r2SCAN predicts that trigonal ZnAl$_{2}$S$_{4}$ (space group P3m1) has a volume per atom of 19.7 Å³ per atom. In the lab, ZnAl2S4 (Fd-3m) shows a volume of 17.88 Å³/atom (diffraction).

PBE predicts that trigonal Zr$_{2}$NCl$_{2}$ (space group P$\bar{3}$m1) has a formation energy per atom of -1.75 eV/atom.

DD-r2SCANH with spin-orbit coupling predicts that tetragonal Zn$_{2}$GaPN$_{4}$ (space group I$\bar{4}$2m) has a DD-r²SCANH direct–fundamental gap difference E$_{g}$,dir − E$_{g}$ of 0.48 eV.

HSE06 predicts that rhombohedral Li$_{2}$GeTeO$_{6}$ (space group R3) has a calculated min. direct gap of 5.50 eV. As measured, it has a band gap of 4.65 eV (powder, diffuse reflectance).